First-principles data

Within DFT-PBE, Cd3SeTe2 in Imm2 is found to have an elastic Debye temperature of 164.0 K.
Within DFT (LDA), Pt2HfSe6 in P-3m1 (+1% uniaxial strain parallel to [1-100]) is found to have a density of states within about 0.2 eV of the Fermi level of 0.147 states/eV per atom.
LiAg2In in Fm-3m (on the lattice of LiAg2Ge) was studied in PET-OMat-S (machine-learned potential), where its bulk modulus equals 95 GPa.
Within DFT-r2SCAN, NbV3Si4 in Pmmm is found to have a density of 5.512 g/cm³, a mean distance to the nearest neighbour of 2.520 Å, a lattice constant a of 3.390 Å, a lattice constant b of 3.728 Å, a lattice constant c of 8.535 Å and a mean distance from the V site to its 12 nearest neighbours of 2.675 Å.
Al4PAs2Sb in Pmm2 was studied in DFT (LDA), where its calculated smallest direct gap equals 0.701 eV.
As measured, SnSe (Fm-3m) has a volume of 27.27 Å³/atom (diffraction). rock-salt SnSe in Fm-3m was studied in DFT-r2SCAN, where its volume equals 27.1 Å³/atom.
Al8Cu3Rh in C2 was studied in SevenNet-0 (machine-learned potential), where its shear modulus (Hill average) equals 5.90 GPa and its Young's modulus (Hill average) equals 17.33 GPa.
Within DFT-PBEsol, BeTeO4 in I-4 is found to have a shear modulus (Hill average) of 17.22 GPa, a Young's modulus (Hill average) of 40.97 GPa, an elastic constant C11 of 54.32 GPa, an elastic constant C12 of -8.57 GPa and an elastic constant C13 of 17.26 GPa.